[MACE-MPA-0 (machine-learned potential)] wilkmanite (Ni3Se4): cell volume per atom = 17.0 Å3/atom; vs measured: volume = 16.79 Å³/atom (diffraction)